Calculated properties

NaAg₂Sb (Fm3̄m, No. 225) was studied in PBEsol+SOC, where its density of states N(E) averaged over approximately EF ± 0.2 eV equals 0.132 states/eV per atom.

Within PBE, fcc copper ((001) biaxial strain, ε = +2.25%) is found to have a density of states N(E) averaged over approximately EF ± 0.2 eV of 0.305 states/eV per atom, a mean Fermi velocity ⟨vF⟩ of 10.88 10⁵ m/s, an orientationally averaged unscreened plasma frequency of 8.874 eV, a bare in-plane plasma frequency ωp,ab of 8.895 eV, a Drude plasma energy ħω_p along the c axis of 8.831 eV and a direction-averaged ρλ of 6.849 10⁻¹⁶ Ω m². When unstrained Cu (Fm-3m) is measured, the plasma energy is 9.3 eV (bulk), the plasma energy is 9 eV (approximate, Drude plasma energy) and the plasma energy is 8.88 eV (Drude fit to measured dielectric function).

Within PBEsol, hexagonal close-packed zinc (at 20 GPa) is found to have a density of states N(E) averaged over approximately EF ± 0.2 eV of 0.184 states/eV per atom, a mean Fermi velocity ⟨vF⟩ of 11.48 10⁵ m/s, an orientationally averaged unscreened plasma frequency of 8.026 eV, a bare in-plane plasma frequency ωp,ab of 7.173 eV, a Drude plasma energy ħω_p along the c axis of 9.505 eV and a direction-averaged ρλ of 10.70 10⁻¹⁶ Ω m². When Zn (P63/mmc) at ambient pressure is measured, the plasma energy is 10 eV and the plasma energy is 10.01 eV.

C54 titanium disilicide (Fddd, No. 70) (+1.5% strain along the [010] axis, no transverse cell relaxation) was studied in LDA, where its density of states N(E) averaged over approximately EF ± 0.2 eV equals 0.357 states/eV per atom, its strain energy equals 3.035 meV atom⁻¹ and its uniaxial normal stress (compression negative) equals 4.755 GPa.

B2 MgLa (Pm3̄m, No. 221) (under uniaxial strain of -2% in the [001] direction) was studied in r2SCAN, where its density of states N(E) averaged over approximately EF ± 0.2 eV equals 1.006 states/eV per atom, its mean Fermi velocity ⟨vF⟩ equals 3.530 10⁵ m/s, its orientationally averaged unscreened plasma frequency equals 3.649 eV, its bare in-plane plasma frequency ωp,ab equals 3.709 eV, its Drude plasma energy ħω_p along the c axis equals 3.527 eV and its direction-averaged ρλ equals 15.25 10⁻¹⁶ Ω m².

Within PBEsol, alpha-ThSi2-type LaSi2 (I41/amd) is found to have a density of states N(E) averaged over approximately EF ± 0.2 eV of 0.515 states/eV per atom, an orientationally averaged unscreened plasma frequency of 5.286 eV, a bare in-plane plasma frequency ωp,ab of 5.285 eV, a Drude plasma energy ħω_p along the c axis of 5.287 eV, a direction-averaged ρλ of 12.09 10⁻¹⁶ Ω m² and a bulk resistivity × MFP, basal plane of 12.28 10⁻¹⁶ Ω m².

CrB-type nickel monoboride (at 6 GPa) was studied in PBEsol, where its density of states N(E) averaged over approximately EF ± 0.2 eV equals 0.275 states/eV per atom, its mean Fermi velocity ⟨vF⟩ equals 4.888 10⁵ m/s, its orientationally averaged unscreened plasma frequency equals 4.984 eV and its direction-averaged ρλ equals 10.90 10⁻¹⁶ Ω m².

Within PBE, lanthanum hexaboride (LaB₆) (Pm3̄m, No. 221) (+3% strain along the [001] axis, no transverse cell relaxation) is found to have a density of states N(E) averaged over approximately EF ± 0.2 eV of 0.122 states/eV per atom.

palladium (Pd) (Fm3̄m, No. 225) ((001) biaxial strain, ε = +1.5%) was studied in r2SCAN, where its density of states N(E) averaged over approximately EF ± 0.2 eV equals 2.036 states/eV per atom, its mean Fermi velocity ⟨vF⟩ equals 2.924 10⁵ m/s, its orientationally averaged unscreened plasma frequency equals 7.298 eV, its bare in-plane plasma frequency ωp,ab equals 7.310 eV, its Drude plasma energy ħω_p along the c axis equals 7.274 eV and its direction-averaged ρλ equals 4.391 10⁻¹⁶ Ω m². In experiments on unstrained Pd (Fm-3m), the plasma energy is 5.5 eV and the plasma energy is 5.67 eV (from infrared Drude fit, optical).

Within optB86b-vdW, L12 PdCu₃ ((001) biaxial strain, ε = -0.8%) is found to have a density of states N(E) averaged over approximately EF ± 0.2 eV of 0.374 states/eV per atom, a strain energy of 0.919 meV atom⁻¹ and an average in-plane stress (tensile positive) of -1.354 GPa.

IrO2 (P42/mnm) (at 12 GPa) was studied in PBEsol, where its density of states N(E) averaged over approximately EF ± 0.2 eV equals 0.447 states/eV per atom, its isotropic shear modulus μ (Hill approximation) equals 90.97 GPa, its E_VRH equals 251.5 GPa, its second-order elastic constant C11 equals 373.2 GPa, its second-order elastic constant C12 equals 349.8 GPa and its second-order elastic constant C13 equals 272.7 GPa.

Within PBE, antifluorite magnesium stannide (Fm3̄m, No. 225) (at 1 GPa) (remark: doubtful) is found to have a density of states N(E) averaged over approximately EF ± 0.2 eV of 0.075 states/eV per atom.

rock-salt hafnium monocarbide (under biaxial strain of +1% in the (110) plane, other dimensions fixed) was studied in PBE, where its density of states N(E) averaged over approximately EF ± 0.2 eV equals 0.142 states/eV per atom, its orientationally averaged unscreened plasma frequency equals 3.518 eV, its direction-averaged ρλ equals 27.86 10⁻¹⁶ Ω m², its strain energy equals 4.528 meV atom⁻¹ and its average in-plane stress (tensile positive) equals 5.745 GPa.

NbN (Fm-3m) was studied in PBE, where its density of states N(E) averaged over approximately EF ± 0.2 eV equals 0.452 states/eV per atom and its mean Fermi velocity ⟨vF⟩ equals 8.684 10⁵ m/s.

Within AM05, Ni3CdN (Pm-3m) (+1% biaxial strain in the (001) plane) is found to have a density of states N(E) averaged over approximately EF ± 0.2 eV of 0.660 states/eV per atom, a strain energy of 2.339 meV atom⁻¹ and an average in-plane stress (tensile positive) of 3.374 GPa.

Within PW91, fcc iridium (Fm3̄m, No. 225) is found to have a density of states N(E) averaged over approximately EF ± 0.2 eV of 0.970 states/eV per atom, a mean Fermi velocity ⟨vF⟩ of 7.591 10⁵ m/s, an orientationally averaged unscreened plasma frequency of 10.51 eV and a direction-averaged ρλ of 3.712 10⁻¹⁶ Ω m². As measured, Ir (Fm-3m) has a product of resistivity and mean free path of 3.8 10⁻¹⁶ Ω m² (film, 295 K, by Fuchs' model, Fuchs-Sondheimer fit of resistivity against thickness).

Within PBE, Hf2Pd (I4/mmm) (+1% biaxial strain in the (001) plane) is found to have a density of states N(E) averaged over approximately EF ± 0.2 eV of 0.603 states/eV per atom, a mean Fermi velocity ⟨vF⟩ of 4.813 10⁵ m/s, a strain energy of 2.058 meV atom⁻¹ and an average in-plane stress (tensile positive) of 1.724 GPa.

TiAlCu₂ (P4mm, No. 99) was studied in PBEsol, where its density of states N(E) averaged over approximately EF ± 0.2 eV equals 0.627 states/eV per atom, its mean Fermi velocity ⟨vF⟩ equals 3.760 10⁵ m/s, its isotropic shear modulus μ (Hill approximation) equals 45.66 GPa, its E_VRH equals 123.5 GPa, its second-order elastic constant C11 equals 166.8 GPa and its second-order elastic constant C12 equals 122.4 GPa.

Within PBEsol, TiWAl₂ (P4/mmm, No. 123) is found to have a density of states N(E) averaged over approximately EF ± 0.2 eV of 0.669 states/eV per atom, a mean Fermi velocity ⟨vF⟩ of 3.453 10⁵ m/s, a second-order elastic constant C11 of 328.2 GPa, a second-order elastic constant C12 of 50.96 GPa, a second-order elastic constant C13 of 110.2 GPa and a second-order elastic constant C33 of 232.1 GPa.

Within LDA+SOC, SrPt₂ (Fd3̄m, No. 227) is found to have a density of states N(E) averaged over approximately EF ± 0.2 eV of 0.677 states/eV per atom.

NaAlSi (P4/nmm, No. 129) was studied in r2SCAN, where its density of states N(E) averaged over approximately EF ± 0.2 eV equals 0.097 states/eV per atom, its orientationally averaged unscreened plasma frequency equals 1.608 eV, its bare in-plane plasma frequency ωp,ab equals 1.955 eV, its Drude plasma energy ħω_p along the c axis equals 0.338 eV, its direction-averaged ρλ equals 82.49 10⁻¹⁶ Ω m² and its bulk resistivity × MFP, basal plane equals 57.19 10⁻¹⁶ Ω m².

Within PBEsol, ordered Zr₀.₅Ti₀.₅N (P6̄m2, No. 187) (at the lattice parameters of ZrMoN₂) is found to have a density of states N(E) averaged over approximately EF ± 0.2 eV of 0.401 states/eV per atom, a mean Fermi velocity ⟨vF⟩ of 3.969 10⁵ m/s, an orientationally averaged unscreened plasma frequency of 4.569 eV, a bare in-plane plasma frequency ωp,ab of 3.938 eV, a Drude plasma energy ħω_p along the c axis of 5.624 eV and a direction-averaged ρλ of 11.48 10⁻¹⁶ Ω m².

Within rev-vdW-DF2, fluorite-type PtAl2 (Fm-3m) is found to have a density of states N(E) averaged over approximately EF ± 0.2 eV of 0.395 states/eV per atom, a mean Fermi velocity ⟨vF⟩ of 9.884 10⁵ m/s, an orientationally averaged unscreened plasma frequency of 7.925 eV and a direction-averaged ρλ of 8.286 10⁻¹⁶ Ω m².

Within r2SCAN, titanium diantimonide (TiSb₂) (I4/mcm, No. 140) ((001) biaxial strain, ε = +1.5%) (remark: doubtful) is found to have a density of states N(E) averaged over approximately EF ± 0.2 eV of 0.248 states/eV per atom.

antiperovskite Sc3InC (Pm-3m) was studied in LDA, where its density of states N(E) averaged over approximately EF ± 0.2 eV equals 0.154 states/eV per atom, its isotropic shear modulus μ (Hill approximation) equals 92.23 GPa, its E_VRH equals 217.8 GPa, its second-order elastic constant C11 equals 247.6 GPa, its second-order elastic constant C12 equals 46.55 GPa and its second-order elastic constant C44 equals 87.07 GPa.

Zr (Fm-3m) was studied in AM05, where its density of states N(E) averaged over approximately EF ± 0.2 eV equals 1.433 states/eV per atom, its mean Fermi velocity ⟨vF⟩ equals 5.050 10⁵ m/s, its orientationally averaged unscreened plasma frequency equals 6.841 eV and its direction-averaged ρλ equals 5.722 10⁻¹⁶ Ω m².

Within PBEsol, ZrNb2C3 (P-3m1) is found to have a density of states N(E) averaged over approximately EF ± 0.2 eV of 0.314 states/eV per atom, an orientationally averaged unscreened plasma frequency of 5.512 eV, a bare in-plane plasma frequency ωp,ab of 5.575 eV, a Drude plasma energy ħω_p along the c axis of 5.385 eV, a direction-averaged ρλ of 11.12 10⁻¹⁶ Ω m² and a bulk resistivity × MFP, basal plane of 10.95 10⁻¹⁶ Ω m².

Within PBE+SOC, purple plague (AuAl₂) (Fm3̄m, No. 225) ((110) biaxial strain, ε = +0.8%) is found to have a density of states N(E) averaged over approximately EF ± 0.2 eV of 0.287 states/eV per atom and a mean Fermi velocity ⟨vF⟩ of 10.26 10⁵ m/s.

yttrium hexaboride (YB₆) (Pm3̄m, No. 221) (at 10 GPa) was studied in LDA, where its density of states N(E) averaged over approximately EF ± 0.2 eV equals 0.116 states/eV per atom.

InTe (Fm-3m) was studied in PBE+D3, where its density of states N(E) averaged over approximately EF ± 0.2 eV equals 0.482 states/eV per atom, its mean Fermi velocity ⟨vF⟩ equals 9.620 10⁵ m/s, its orientationally averaged unscreened plasma frequency equals 6.592 eV and its direction-averaged ρλ equals 12.01 10⁻¹⁶ Ω m².

Within r2SCAN, Cu3Au-type NbIr₃ is found to have a density of states N(E) averaged over approximately EF ± 0.2 eV of 0.344 states/eV per atom, a mean Fermi velocity ⟨vF⟩ of 6.563 10⁵ m/s, an orientationally averaged unscreened plasma frequency of 5.525 eV and a direction-averaged ρλ of 12.76 10⁻¹⁶ Ω m².

TiS (P63/mmc) was studied in PBEsol, where its density of states N(E) averaged over approximately EF ± 0.2 eV equals 0.564 states/eV per atom, its mean Fermi velocity ⟨vF⟩ equals 2.811 10⁵ m/s, its isotropic shear modulus μ (Hill approximation) equals 104.5 GPa, its E_VRH equals 255.7 GPa, its second-order elastic constant C11 equals 225.1 GPa and its second-order elastic constant C12 equals 98.13 GPa.